Simulation summary

formula	space group	case	functional	remark	result	experimental value
C1 Nb2 Si2 Sr1	P4/mmm	-	r²SCAN	-	E_f -0.50 eV/atom	-
Ir1 Rh2 Zn1	Cmmm	-	r²SCAN	-	wavenumber of the lowest-lying optical phonon at the Brillouin zone centre (negative if imaginary) 69.37 cm-1	-
Ni2 Te1	Cmcm	(010) in-plane biaxial strain of +1%	r2SCAN+rVV10	-	cell length a 3.636 Å; cell parameter along the b axis 15.63 Å; unit cell dimension c 3.676 Å; ρ 7.790 g/cm³; avg. NN distance rNN 2.458 Å; distance from tellurium to the closest atom in its first coordination shell 2.457 Å	-
Bi1 Se1 Zr1	Immm	-	HSE06	without LO-TO splitting	highest-frequency Γ mode without LO–TO splitting 228 cm-1	-
L12 TaCo3	Pm-3m	+1.5% biaxial strain in the (001) plane	r²SCAN	-	N(E) within ~0.2 eV of EF 0.715 states/eV per atom; mean Fermi velocity ⟨vF⟩ 2.914 10⁵ m/s; E(ε) − E(0) 6.948 meV/atom; average in-plane stress (tensile positive) 6.108 GPa	-
ZrFeRhGa	F-43m	+0.75% biaxial strain in the (001) plane	MACE-MPA-0 (machine-learned potential)	-	average volume per atom 15.2 Å^3/atom	-
Cd3 Mg2 S4 Se1	R3m	-	MACE-MPA-0 (machine-learned potential)	-	average volume per atom 25.8 Å^3/atom	-
Li2 O4 P1 Tl1	I-42m	-	HSE06	-	wavenumber of the lowest-lying optical phonon at the Brillouin zone centre (negative if imaginary) 45.94 cm-1	-
HfTiRuPtSb2	Cc	+1.6% uniaxial strain along [010]	r²SCAN	doubtful	static dielectric constant 25.3	-
Bi1 Nb1 Rh1	F-43m	-	PET-OMat-S (machine-learned potential)	-	highest zone-center phonon frequency of the computed cell 180.1 cm-1	-
Al3 As2 In2 Sb3	Imm2	-	PBEsol	-	electron band mass 0.05 m₀	-
Bi1 Hf2 Na1 O6	R3	-	HSE03+SOC	-	calculated lowest direct bandgap 4.128 eV	-
Cl1 Cs1 O2 Rb1	Cm	-	SOGGA	-	average volume per atom 28.4 Å^3/atom	-
Ti3CuB4	Pmmm	-	LDA	doubtful: it includes the strain energy of another functional's geometry	E_f -0.86 eV/atom	-
BP	Fmm2	-	vdW-DF3-opt2	-	average volume per atom 16.3 Å^3/atom	BP (F-43m): volume = 11.77 Å³/atom (diffraction)
Sn1 Ti3	Pm-3m	-	HISS	-	N(E) within ~0.4 eV of EF 0.780 states/eV per atom	-